trigonal CdHgSSe (space group P3m1, no. 156) ((0001) biaxial strain, ε = +2%) was studied in PBE, where its lowest zone-center optical phonon frequency (negative if imaginary) equals 31.29 cm⁻¹.
Within GFN1-xTB (tight binding), CSi9 (space group Imm2) is found to have a lowest zone-center optical phonon frequency (negative if imaginary) of 107.8 cm⁻¹.
Within MACE-MPA-0 (machine-learned potential), monoclinic NbSiO4 (space group P2, no. 3) is found to have a lowest zone-center optical phonon frequency (negative if imaginary) of -48.57 cm⁻¹.
Ge2Si3C3Sn2 (space group R3m) was studied in PET-OMat-S (machine-learned potential), where its lowest zone-center optical phonon frequency (negative if imaginary) equals 56.81 cm⁻¹.
rhombohedral Sb ((0001) biaxial strain, ε = +1.2%) was studied in PBE+D3, where its lowest zone-center optical phonon frequency (negative if imaginary) equals 94.47 cm⁻¹.
Within rigid-ion Morse (force field), tetragonal SrTiO3 (space group I4/mcm) (-3% biaxial strain in the (001) plane) (remark: doubtful) is found to have a lowest zone-center optical phonon frequency (negative if imaginary) of 173.8 cm⁻¹.
trigonal lanthanum scandium oxide LaScO3 (space group P3m1, no. 156) (in the unit cell of LaYO3) was studied in PBEsol, where its lowest zone-center optical phonon frequency (negative if imaginary) equals 115.9 cm⁻¹, its average electronic part of the relative permittivity equals 4.957, its static refractive index n(0) averaged over directions equals 2.227 and its double refraction (ne − no) equals -0.041. Experimentally, LaScO3 (Pnma) has a refractive index of 2.15 (film, ellipsometry at 400 nm).
vacancy-ordered double perovskite Cs2PdI6 was studied in PBEsol, where its lowest zone-center optical phonon frequency (negative if imaginary) equals 30.66 cm⁻¹.
Within PET-OMat-S (machine-learned potential), a sheet of ZrTiSe4 is found to have a lowest zone-center optical phonon frequency (negative if imaginary) of -83.08 cm⁻¹.
tetragonal yttrium aluminum nitride Y4AlN5 (space group I4/mmm, no. 139) (in the unit cell of Sc4AlN5) was studied in SevenNet-0 (machine-learned potential), where its lowest zone-center optical phonon frequency (negative if imaginary) equals -271.9 cm⁻¹.
Within PBE, LiHgP (space group F-43m) (+2% biaxial strain in the (111) plane) is found to have a lowest zone-center optical phonon frequency (negative if imaginary) of 120.6 cm⁻¹.
Cd5HgTe6 (space group P3m1) was studied in PET-OMat-S (machine-learned potential), where its lowest zone-center optical phonon frequency (negative if imaginary) equals 16.24 cm⁻¹.